Computed values

Q: What does SevenNet-0 (machine-learned potential) give for TiYO3 (P3m1) (remark: doubtful: it relaxed to a cell whose proportions differ from the given one's by over 8%)?
A: The softest optical mode frequency at q = 0 (negative if unstable) is 99.10 cm-1.

Task: estimate the r²SCAN result for MgHgSe2 (R3m).
Answer: softest optical mode frequency at q = 0 (negative if unstable) 33.18 cm-1

Q: What does rSCAN give for rutile GeO2 (P42/mnm) (+2% uniaxial strain along [001])?
A: The softest optical mode frequency at q = 0 (negative if unstable) is 169.1 cm-1.

Task: estimate the GGA-PBE result for LaRu2Si2 (I4/mmm).
Answer: softest optical mode frequency at q = 0 (negative if unstable) 118.8 cm-1

Task: estimate the GGA-PBEsol result for CuAu-ordered GaAlN2 (-1% uniaxial strain parallel to [001]).
Answer: softest optical mode frequency at q = 0 (negative if unstable) 254.4 cm-1 and mean clamped-ion dielectric constant 5.202
In the lab, Al0.5Ga0.5N (alloy, P63mc) shows an electronic permittivity of 4.4 (film, in the basal plane, infrared ellipsometry).

Task: estimate the GGA-PBEsol result for MgTiCo6C2 (P4/mmm).
Answer: softest optical mode frequency at q = 0 (negative if unstable) 109.8 cm-1

Task: estimate the MACE-MPA-0 (machine-learned potential) result for WCo7 (Pmm2).
Answer: softest optical mode frequency at q = 0 (negative if unstable) 73.51 cm-1

Q: What does GGA-PBEsol give for SiGe (R3m)?
A: The softest optical mode frequency at q = 0 (negative if unstable) is 81.98 cm-1.

Task: estimate the GGA-PBE result for WMoN2 (P-6m2) ((0001) in-plane biaxial strain of -1%).
Answer: softest optical mode frequency at q = 0 (negative if unstable) 111.5 cm-1

Task: estimate the PET-OMAD-S+D3(BJ) (machine-learned potential) result for SiO2 (Fd-3m) (-1.2% uniaxial strain along [111]).
Answer: softest optical mode frequency at q = 0 (negative if unstable) -111.1 cm-1

Task: estimate the PET-OMat-S (machine-learned potential) result for PdAg3 (I4/mmm).
Answer: softest optical mode frequency at q = 0 (negative if unstable) 113.8 cm-1

Q: What does DFT-LDA give for MgHf (R-3m)?
A: The softest optical mode frequency at q = 0 (negative if unstable) is 110.2 cm-1.